Compound; Space group; Method; Average volume per atom [Å3/atom]; experimental value
cubic perovskite BaIrO3; -; revTPSS; 13.0; volume 13.79 Å³/atom (diffraction)
Ni3Ti-type ZrPd3; -; revPBE; 16.6; volume 15.74 Å³/atom (diffraction)
Heusler Pd2TiIn; -; B3LYP; 17.2; -
GdIr2; #227; revPBE+D3; 17.6; volume 17.93 Å³/atom (diffraction)
C14 Laves phase TaFe2; -; optB86b-vdW; 12.5; -
pyrochlore Y2Ti2O7; -; DFT (LDA); 11.2; volume 11.70 Å³/atom (293 K, diffraction)
seligmannite (PbCuAsS3); -; DFT (LDA); 21.1; volume 22.44 Å³/atom (diffraction)
L12 ZrRh3; -; optB88-vdW; 15.5; volume 15.14 Å³/atom (diffraction)
Ca2Ge; Pnma; HSE06+D3; 26.3; Ca2Ge (P63mc): volume 31.39 Å³/atom (diffraction)
La10OSe14; #142; DFT (r2SCAN); 27.1; volume 26.52 Å³/atom (153 K, diffraction)
GdIn3; Pm-3m; DFT (r2SCAN); 24.8; -
KB3O5; #14; rev-vdW-DF2; 12.1; -